crystal; symmetry; case; method; calculated bandgap energy [eV]; experiment
BaAs2O6; C2/c; -; r²SCAN; 3.85; -
Y2MoMnO7; Fd-3m; random solid solution; HSE06; 1.37; -
Y2.167Sc3.833WO12; R-3; random solid solution; HSE06; 4.72; -
Sr4IrO6; R-3c; -; r²SCAN; 0.15; -
GeS1−xSex (x = 0.75); Pnma; random solid solution; HSE06; 1.43; GeS0.25Se0.75 (alloy, Pnma): band gap 1.27 eV (nanostructure, diffuse reflectance)
I4Re6Se7; R3c; -; r²SCAN+rVV10; 1.93; -
CaFe0.5Mg0.5Si2O6; C2/c; random alloy; HSE06; 3.81; -
SrZn; R-3m; -; r²SCAN+rVV10; 0.00; -
Sb2S0.75Se2.25; Pnma; random solid solution; HSE06; 1.55; -
Al2.5In1.5C3; R-3m; random solid solution; HSE06; 1.74; -
BaCuS3Y; Cmcm; -; r²SCAN; 1.41; -
Mn2RhS6; C2/m; -; r²SCAN+rVV10; 0.00; -
Al4AuCaGe2; R-3m; -; r²SCAN; 0.00; -
Cu2Cd0.25Zn0.75GeSe4; I-42m; random solid solution; HSE06; 0.82; -
CoMn2O6; P-31m; -; r²SCAN+U+rVV10; 1.60; -
Nb2CSe2; R-3m; -; r²SCAN+rVV10; 0.00; -